{"compound": "tistarite (titanium sesquioxide)", "method": "r2SCAN+D3", "isotropic shear modulus [GPa]": 97.8, "isotropic Young's modulus [GPa]": 258, "isotropic Poisson's ratio": 0.319, "elastic constant C11 [GPa]": 364, "elastic constant C12 [GPa]": 165, "elastic constant C13 [GPa]": 188, "observed": "shear modulus 93.92 GPa (α-Al2O3 type, 300 K, Hill average of single-crystal constants, ultrasonic pulse), Poisson's ratio 0.303 (α-Al2O3 type, 300 K, Hill average of single-crystal constants, ultrasonic pulse)"}
{"compound": "titanium aluminum carbide 312", "space_group": "P63/mmc", "method": "HSE06+D3", "bulk modulus [GPa]": 194, "observed": "bulk modulus 165 GPa (sound velocities)"}
{"compound": "spinel mercury indium sulfide", "method": "HSE06 hybrid DFT", "calculated band gap [eV]": 1.48, "observed": "band gap 2.0 eV (spinel)"}
{"compound": "platinum diselenide", "space_group": "P-3m1", "method": "r2SCAN+rVV10", "volume [Å³ per atom]": 21.2, "observed": "volume 20.18 Å³/atom (diffraction)"}